Q: What does DFT (r2SCAN) give for TiTa₂N₅ (space group Cmcm, no. 63)?
A: The shear modulus is 72 GPa and the Young's modulus is 196 GPa.

Q: What does DFT (r2SCAN) give for Rh6PdHg3Ga6 (space group P4/mmm)?
A: The energy of formation is -0.5 eV per atom.

Q: What does G0W0 from r2SCAN give for ordered Ba₀.₅Sr₀.₅Ge₀.₅Si₁.₅ (space group Pnma, no. 62) (start: r²SCAN)?
A: The least direct gap by G0W0 from r2SCAN is 1.40 eV and the excess of the least direct gap over the band gap by G0W0 from r2SCAN is 0.09 eV.

Task: estimate the DFT (r2SCAN) result for Ba₉MnSn₈Ge₉ (space group R3m, no. 160) (remark: the magnetic order is undecided).
Answer: largest atomic moment 4.10 μB, magnetisation 0.07 T and lead of parallel spins over the best other order -6 meV per magnetic atom

Q: What does DFT (r2SCAN) give for Y₂CoOs₃Si₄ (space group P4₂/mcm, no. 132)?
A: The energy of formation is -0.8 eV per atom.

Q: What does DFT (r2SCAN) give for Hf2GeO6 (space group C2/c)?
A: The density is 8.95 g/cm³ and the cohesive energy is 6.86 eV/atom.

Q: What does r2SCAN+rVV10 give for La₂NiBi (space group Pnma, no. 62)?
A: The shear modulus is 29 GPa and the Young's modulus is 74 GPa.

Task: estimate the hybrid DFT (HSE06) result for Sr3SiO (space group P63/m).
Answer: volume 26 Å³ per atom
Experimentally, Sr3SiO (Pnma) has a volume of 25.54 Å³/atom (diffraction).

Task: estimate the DFT (r2SCAN) result for ScGa₃Al₂ (space group P4/mmm, no. 123).
Answer: energy of formation -0.3 eV per atom

Task: estimate the r2SCAN+U result for Mn2InTaO6 (space group R3).
Answer: energy of formation -2.4 eV per atom

Task: estimate the r2SCAN+rVV10 result for RbPd₂Te₂ (space group I4/mmm, no. 139).
Answer: density 6.94 g/cm³, energy above competing phases 98 meV/atom, cohesive energy 3.51 eV/atom and states at Fermi level 0.62 per eV per atom

Task: estimate the r2SCAN+rVV10 result for NiIrGe2 (space group Pmc21).
Answer: theoretical band gap 0.0 eV

Task: estimate the DFT (r2SCAN) result for Zn₁₉Hf₂₀N₄₀ (space group Cm, no. 8).
Answer: energy of formation -1.1 eV per atom

Q: What does r2SCAN+rVV10 give for CoRh₂S₄ (space group C2/m, no. 12)?
A: The net moment is 0.0 μB per atom.

Q: What does DFT (r2SCAN) give for FeGa₅ (space group I4/mcm, no. 140)?
A: The shear modulus is 43 GPa and the Young's modulus is 110 GPa.

Q: What does DFT (r2SCAN) give for ThCu₄Ag (space group F4̄3m, no. 216)?
A: The net moment is 0.0 μB per atom.

Task: estimate the r2SCAN+U+rVV10 result for MgV₂F₁₂ (space group P3̄, no. 147).
Answer: shear modulus 16 GPa and Young's modulus 39 GPa

Task: estimate the hybrid DFT (HSE06) result for cubic ZrV₂O₇ (space group Pa3̄, no. 205).
Answer: net moment 0.0 μB per atom

Q: What does DFT (r2SCAN) give for Hf₂Ta₄C₅ (space group R3̄m, no. 166)?
A: The net moment is 0.0 μB per atom.

Task: estimate the hybrid DFT (HSE06) result for α-La₂S₃.
Answer: theoretical least direct gap 1.53 eV
Measurements on La2S3 (γ, Th3P4-defect structure, I-43d) find an optical gap of 2.9 eV.

Task: estimate the r2SCAN+rVV10 result for ordered Ba₀.₈₇₅Sr₀.₁₂₅TiO₃ (space group I4mm, no. 107).
Answer: density 5.95 g/cm³, energy above competing phases 3 meV/atom and cohesive energy 6.62 eV/atom

Q: What does hybrid DFT (HSE06) give for MgB₂C₂ (space group Pbcn, no. 60)?
A: The theoretical least direct gap is 1.80 eV.

Q: What does DFT (r2SCAN) give for GdSc15O24 (space group C2) (remark: the magnetic order is undecided)?
A: The largest atomic moment is 6.81 μB, the magnetisation is 0.17 T and the lead of parallel spins over the best other order is 0.0 meV per magnetic atom.

Q: What does r2SCAN+rVV10 give for NaBaHO (space group F4̄3m, no. 216)?
A: The shear modulus is 11 GPa and the Young's modulus is 28 GPa.